First-principles data

Compound	Symmetry	System	Functional	V/N [A^3/atom]	measured
In3AlP4	P-4m2	-	GGA-PBEsol	24.0	-
MgAl₂SnO₆	R32	at 8 GPa	CHGNet 0.3.0 (machine-learned potential)	9.5	-
Ge₇Si₃	R3m	+0.5% biaxial strain in the (11-20) plane	SevenNet-l3i5 (machine-learned potential)	22.8	-
In₃GaP₃As	Amm2	-	r²SCAN	25.0	-
hexagonal Li₃Sb	P6₃/mmc	-	revPBE+D3(BJ)	17.4	volume = 19.88 Å³/atom (diffraction)
Cd₄MgZnSe₂Te₄	P3m1	-	PET-OMAD-S (machine-learned potential)	30.8	-
VSi2	I4/mmm	-	GGA-PBE	12.9	VSi2 (P6422): volume = 12.82 Å³/atom (diffraction)
Fe	Fm3̄m	-	LDA	9.7	Fe (Im-3m): volume = 11.64 Å³/atom (10 K, diffraction)
CaWO₄	I4₁/a	at 6 GPa	r2SCAN+rVV10	12.0	CaWO4 (I41/a) at ambient pressure: volume = 13.04 Å³/atom (298 K, diffraction)
Zn₃S₂Se	P3m1	at 4 GPa	Stillinger-Weber (force field)	20.0	-
RbF	F-43m	-	RPBE	33.0	RbF (Fm-3m): volume = 22.43 Å³/atom (diffraction)
Pd₂Co₆GeSi₇	Pm	-	GGA-PBEsol	12.3	-
ZrRuP	Pnma	-1% uniaxial strain along [001]	PET-MAD-S 1.6 (machine-learned potential)	15.2	-
Be₃Cu	C2/m	-3% biaxial strain in the (010) plane	LDA	8.3	-
WMoSe₄	P6̄m2	-	optB88-vdW	21.1	-
half-Heusler MnPdSb	-	-	CHGNet 0.3.0 (machine-learned potential)	20.4	volume = 20.16 Å³/atom (diffraction)